First-principles data

| Formula | Space group | Functional | Remark | ΔE_f [eV/atom] | lab value |
|---|---|---|---|---|---|
| RhPdZnGa | P4mm | LDA | doubtful: it includes the strain energy of another functional's geometry | -0.6 | - |
| Cs2PuO2Br4 | C2/m | MACE-MPA-0 (machine-learned potential) | - | -2.1 | - |
| Bi₃SbS₈ | Cm | rev-vdW-DF2 | - | -0.4 | - |
| Sb4Te3SeBr4 | P3m1 | r²SCAN | doubtful: it includes the strain energy of another functional's geometry | -0.5 | - |
| Ru₇Rh₂Pt | P-6m2 | WC | doubtful: it includes the strain energy of another functional's geometry | 0.0 | - |
| Zr₃N₂ | R-3c | WC | doubtful: it includes the strain energy of another functional's geometry | -1.6 | - |
| Mg₂CdHgSe₄ | I-42m | PBEsol | - | -0.8 | - |
| Zr₂PtSi₂ | Immm | r²SCAN-L | doubtful: it includes the strain energy of another functional's geometry | -1.0 | - |
| LaPdHg | P-62m | r²SCAN | - | -0.8 | - |
| La₂PbI₂ | P-3m1 | r²SCAN+rVV10 | - | -1.5 | - |
| strontium hafnium oxide (SrHfO₃) | Cmcm | HSE06 | - | -3.4 | SrHfO3 (Pnma): formation enthalpy = -1784 kJ/mol (298 K, Kubaschewski's thermochemical tables) |
| CoNiCu₅ | C2/c | MACE-MPA-0 (machine-learned potential) | - | 0.1 | - |
| Mg2Y2Rh4SnSi3 | Cm | BEEF-vdW | doubtful: it includes the strain energy of another functional's geometry | -0.8 | - |
| LaTi2O6 | I-42m | LDA | - | -3.2 | - |
| NiPtTe10 | C2/m | r²SCAN | - | -0.1 | - |
| Y₃PdCu₂ | P4/mmm | rVV10 | doubtful: it includes the strain energy of another functional's geometry | -0.5 | - |
| Hf₆Nb₆SnSi₃ | R-3 | PBEsol | - | -0.3 | - |
| NbRhPtCu | I-4m2 | r²SCAN | - | -0.5 | - |
| Ca₂PF | Pmmn | HSE06 | doubtful: it includes the strain energy of another functional's geometry | -2.3 | - |
| Y₆AlSb₂ | P-62m | PBEsol | - | -0.7 | - |
| LiAgSO₄ | I-4 | HSE06 | - | -1.5 | - |
| Co₂NiPt₇Pd₂ | I4mm | HSE06 | doubtful: it includes the strain energy of another functional's geometry | -0.3 | - |
| Sr₅CaO₆ | C2/m | MACE-MPA-0 (machine-learned potential) | - | -2.9 | - |
| Co4Pt6Ni2Cu3Au | P1 | PBEsol | - | 0.0 | - |